Simulation summary

trigonal GeSi11 (space group P31m)
functional: PBEsol
remark: doubtful: the gap is so narrow that the bands may be inverted
harmonic average of the effective mass of holes over crystal directions: 0.251 mₑ

monoclinic Na2ScCrSe4 (space group P2/m), parallel spins
functional: B1WC
computed VBM–CBM gap: 1.43 eV

tetragonal Pd9NiAg2 (space group P4/mmm), ε_biax = -3% in the (001) plane
functional: WC
electronic density of states near the Fermi level (within about 0.4 eV): 1.252 states/eV per atom
near-E_F spin polarization: -18.80 %

cubic V6CoPd (space group Pm-3)
functional: SevenNet-l3i5 (machine-learned potential)
polycrystalline shear modulus in the Voigt-Reuss-Hill approximation: 56.81 GPa
E_VRH: 156.8 GPa
C11: 299.8 GPa
C12: 175.7 GPa
C44: 53.56 GPa
isotropic Poisson ratio (VRH): 0.380

Hf3S2Se2Te2 (space group P3m1)
functional: v2-sregTM
electronic density of states near the Fermi level (within about 0.2 eV): 0.200 states/eV per atom

monoclinic TiVB6 (space group Cm)
functional: TPSS
electronic density of states near the Fermi level (within about 0.2 eV): 0.221 states/eV per atom

Si2H6Zn (space group P21/c)
functional: LDA
computed minimum direct band gap: 2.651 eV

rhombohedral SnSi3O6 (space group R3), in the unit cell of SnGe3O6
functional: r²SCAN+rVV10
incompressibility: 34 GPa

tetragonal Ca5Bi2O2 (space group P4/mmm)
functional: r2SCAN
50th-percentile optical transition energy: 4.116 eV

Mg2ZnAl (space group P4mm)
functional: HSE06
computed VBM–CBM gap: 0.00 eV

HfSc2PdCu2Zn3 (space group Amm2), -0.75% biaxial strain in the (001) plane
functional: r2SCAN
lattice parameter a: 3.375 angstrom
b-axis lattice constant: 12.14 angstrom
lattice parameter c: 7.119 angstrom
volumetric mass density: 7.949 g/cm³
mean nearest-neighbor separation: 2.621 angstrom
minimum first-shell distance around Sc: 2.743 angstrom

rhombohedral CoPd3Pt3 (space group R3m), spins antiparallel between neighbouring (11-20) planes
functional: PBEsol
volumetric mass density: 16.03 g/cm³
mean nearest-neighbor separation: 2.660 angstrom

tetragonal BaLaMn2S5 (space group P4/mmm), ε_biax = -0.75% in the (001) plane
functional: MACE-MPA-0 (machine-learned potential)
atomic volume: 22.9 Å^3/atom

chalcopyrite zinc tin nitride
functional: PBEsol
atomic volume: 13.3 Å^3/atom

Li2TlGaSe4 (space group I-42m), +3% shear strain between [001] and [110]
functional: PBEsol
harmonic average of the effective mass of holes over crystal directions: 0.318 mₑ
ΔE vs. the undeformed cell: 1.048 meV per atom
shear stress: 0.450 GPa

monoclinic Pb3MoO6 (space group C2/m)
functional: PET-OMAD-S (machine-learned potential)
remark: without LO-TO splitting
top zone-centre optical mode: 716 1/cm

rhombohedral Ga6AsP5 (space group R3)
functional: PET-OMAD-S (machine-learned potential)
frequency of the lowest Γ-point optical mode (negative values denote imaginary frequencies): 66.07 1/cm

orthorhombic Cu2BiBSe4 (space group Ama2)
functional: PET-OMat-S (machine-learned potential)
remark: without LO-TO splitting
top zone-centre optical mode: 531 1/cm

rhombohedral Ga2AlB2N5 (space group R3m)
functional: LAK
computed minimum direct band gap: 3.872 eV

Hf4Pd3Au (space group Pm)
functional: r²SCAN+D3(BJ)-ATM
electronic density of states near the Fermi level (within about 0.2 eV): 0.797 states/eV per atom

SC16 gallium arsenide, -3% axial strain in the [111] direction
functional: GFN1-xTB (tight binding)
atomic volume: 21.8 Å^3/atom
measured: unstrained GaAs (F-43m): volume = 22.59 Å³/atom (diffraction)

tetragonal aluminum telluride (space group I4_1md)
functional: revPBE0
computed VBM–CBM gap: 3.16 eV
measured: Al2Te3 (hexagonal, P63mc): band gap = 2.3 eV

rhombohedral GeSb2S4 (space group R3m), ε_biax = -1.6% in the (0001) plane
functional: rev-vdW-DF2
ε_⊥ (normal to the (0001) plane): 1.873 %

tetragonal Mg2ScTiIr2Zn2 (space group P-4m2), in the unit cell of Mg2TiVIr2Zn2
functional: r2SCAN
C33: 212.8 GPa
C44: 103.3 GPa
isotropic Poisson ratio (VRH): 0.340
longitudinal acoustic velocity (polycrystalline average): 5.271 km/s
transverse sound velocity v_t of the polycrystalline aggregate: 2.594 km/s
Debye temperature from elastic constants: 354.2 K

hexagonal GdZnSi (space group P-6m2)
functional: WC
electronic density of states near the Fermi level (within about 0.2 eV): 0.473 states/eV per atom
avg. Fermi velocity v_F: 4.658 10⁵ m/s
near-E_F spin polarization: -21.24 %
largest on-site spin moment: 7.033 Bohr magnetons

cubic krypton (space group Fm-3m)
functional: rVV10
CBM effective mass: 0.43 mₑ
measured: Kr (solid, Fm-3m): electron mass = 0.5 m_e (from Wannier series of methyl iodide impurity, impurity absorption spectra)

FeNi4Zn3 (space group P4/mmm), +2% biaxial strain in the (001) plane
functional: SevenNet-l3i5 (machine-learned potential)
ΔE vs. the undeformed cell: 2.183 meV per atom
mean in-plane stress (negative in compression): 1.288 GPa

cubic Ti3PbO (space group Pm-3m)
functional: LDA
electronic density of states near the Fermi level (within about 0.2 eV): 1.576 states/eV per atom
near-E_F spin polarization: -4.97 %
largest on-site spin moment: 0.332 Bohr magnetons

PtRh3Al4 (space group Im-3m)
functional: LAK
computed VBM–CBM gap: 0.00 eV

rhombohedral YCoF6 (space group R-3)
functional: WC
remark: doubtful: the average over energy may be far from the value at the Fermi level itself, and can even change the other way
electronic density of states near the Fermi level (within about 0.2 eV): 0.766 states/eV per atom

Ta2WRu4Co (space group C2/m)
functional: PET-OMat-S (machine-learned potential)
atomic volume: 14.8 Å^3/atom

cubic tin ditelluride (space group Pa-3), +3% biaxial strain parallel to (111), zero out-of-plane strain
functional: HSE06
remark: doubtful
computed minimum direct band gap: 0.545 eV